Simulation summary

At the r2SCAN meta-GGA level, Mg<sub>3</sub>In<sub>4</sub>Ga (C2/m) shows a volume of 23 Å3/atom.

In experiments on Rb2PtI6 (Fm-3m), the volume is 39.20 Å³/atom (diffraction). According to r2SCAN+rVV10, Rb<sub>2</sub>PtI<sub>6</sub> (Fm-3m) has a volume of 39 Å3/atom.

At the r2SCAN+rVV10 level, Au<sub>2</sub>AsTe (Cm) shows a volume of 24 Å3/atom.

According to r2SCAN meta-GGA, LaYNiPd (Amm2) has a volume of 23 Å3/atom.

At the r2SCAN meta-GGA level, Au<sub>4</sub>GaSn<sub>2</sub>Sb (P2/m) shows a volume of 22 Å3/atom.

At the r2SCAN meta-GGA level, MnRhZn (Cm) shows a volume of 14 Å3/atom.

At the r2SCAN+rVV10 level, La<sub>2</sub>GeBr<sub>2</sub> (R-3m) shows a volume of 33 Å3/atom.

At the r2SCAN+rVV10 level, LiPaBr4 (C2/m) shows a volume of 30 Å3/atom.

According to r2SCAN meta-GGA, K4Zn3InF12 (Im-3m) has a volume of 14 Å3/atom.

At the r2SCAN meta-GGA level, Hf<sub>4</sub>CoNiAs<sub>2</sub> (Pm) shows a volume of 17 Å3/atom.

According to r2SCAN meta-GGA, ZrFeAs<sub>2</sub> (P4/nmm) has a volume of 17 Å3/atom.

At the r2SCAN meta-GGA level, FeIr<sub>5</sub> (P4/mmm) shows a volume of 14 Å3/atom.

According to r2SCAN meta-GGA, UCuSb<sub>2</sub> (P2<sub>1</sub>/m) has a volume of 23 Å3/atom.

Measurements on Cs4U3Si4O17 (C2/m) find a volume of 17.72 Å³/atom (293 K, diffraction). At the r2SCAN+U level, Cs<sub>4</sub>U<sub>3</sub>Si<sub>4</sub>O<sub>17</sub> (Cm) shows a volume of 18 Å3/atom.

At the r2SCAN+U level, SrMg<sub>30</sub>MnO<sub>32</sub> (P4/mmm) shows a volume of 10 Å3/atom.

At the r2SCAN+rVV10 level, Ra2H2Te (I4/mmm) shows a volume of 29 Å3/atom.

At the r2SCAN meta-GGA level, Ca<sub>3</sub>Ce<sub>2</sub>PuP<sub>6</sub> (C2/m) shows a volume of 24 Å3/atom.

At the r2SCAN+rVV10 level, RbEuPS<sub>4</sub> (P2<sub>1</sub>/m) shows a volume of 26 Å3/atom.

At the r2SCAN meta-GGA level, Sc<sub>8</sub>NiSn<sub>2</sub> (C2/m) shows a volume of 22 Å3/atom.

According to r2SCAN meta-GGA, VCr2Ni9 (P4/mmm) has a volume of 11 Å3/atom.

According to r2SCAN+rVV10, Rb5PtAs2 (P63/mmc) has a volume of 37 Å3/atom.

At the r2SCAN meta-GGA level, FrGaH<sub>3</sub> (C2/m) shows a volume of 21 Å3/atom.

According to r2SCAN meta-GGA, Nb<sub>5</sub>Co<sub>4</sub>P<sub>4</sub> (I4/m) has a volume of 13 Å3/atom.

At the r2SCAN meta-GGA level, Ca<sub>2</sub>Cu<sub>3</sub>InGa<sub>4</sub> (P-4m2) shows a volume of 19 Å3/atom.